Calculated properties

At the vdW-DF-cx level, the orthorhombic ordered W0.75Mo0.25Si2 (010) surface (Immm) (3.9 Å thick film) shows a workfunction of 4.52 eV.
At the GGA-PBE level, a thin (10-10)-oriented layer of Hf (hafnium) (with a thickness of about 11 Å) shows a workfunction of 3.91 eV.
At the GGA-PBEsol level, the tetragonal zirconium trialuminide (100) surface (6.0 Å thick film) shows a workfunction of 4.34 eV. Measurements on ZrAl3 (phase not stated) find a work function of 3.31 eV (1400 K, approximate).
At the DFT-LDA level, the rhombohedral SrAgCuSi (11-20) surface (R3m) (8.4 Å thick film) shows a workfunction of 3.82 eV.
According to GGA-PBEsol, a thin (0001)-oriented layer of TaSi2 (tantalum disilicide) (thickness ≈ 9 Å, Al substituted for the outermost Si) has a workfunction of 4.25 eV.
According to AM05, the (110) surface of B2 LuAu (Pm-3m) (10.0 Å film) has a workfunction of 3.03 eV.
According to DFT-LDA, the (100) surface of C54 TiSi2 (Fddd) (3.6 Å film) has a workfunction of 4.14 eV. Experiment gives TiSi2 (Fddd) a work function of 4 eV (approximate mid-value of reported values).
At the GGA-PBE level, the rhombohedral bismuth (10-11) surface (15.1 Å thick film) shows a workfunction of 4.25 eV. As measured, Bi (A7, R-3m) has a work function of 4.36 eV (photoelectric).
According to GGA-PBEsol, a (100) film of TaAsP (about 12 Å thick (on the ordered crystal's own axes)) has a workfunction of 4.70 eV.
At the DFT-LDA level, the B20 manganese monosilicide (001) surface (6.7 Å thick film) shows a workfunction of 4.63 eV.
According to GGA-PBE, a 2D slab of Ni3SnO4 (remark: doubtful) has a workfunction of 4.41 eV.
According to RPBE, the fcc elemental silver (111) surface (4.8 Å thick film) has a workfunction of 4.37 eV. Measurements on it find a work function of 4.46 eV ((111) face).
At the GGA-PBE level, a (100) film of Mo2SiGe (about 10 Å thick) shows a workfunction of 4.26 eV.
At the r²SCAN level, a thin (010)-oriented layer of TiMo (film thickness ~12 Å, {110}-oriented with respect to the parent cubic axes, Ta in place of the outermost Ti) shows a workfunction of 4.84 eV.
According to DFT-LDA, a thin (0001)-oriented layer of Pt2Rh (film thickness ~14 Å, {111}-oriented with respect to the parent cubic axes, Au in place of the outermost Pt) has a workfunction of 5.41 eV.
At the GGA-PBEsol level, the (110) surface of TaVC2 (P4/mmm) (10.8 Å film) shows a workfunction of 3.95 eV.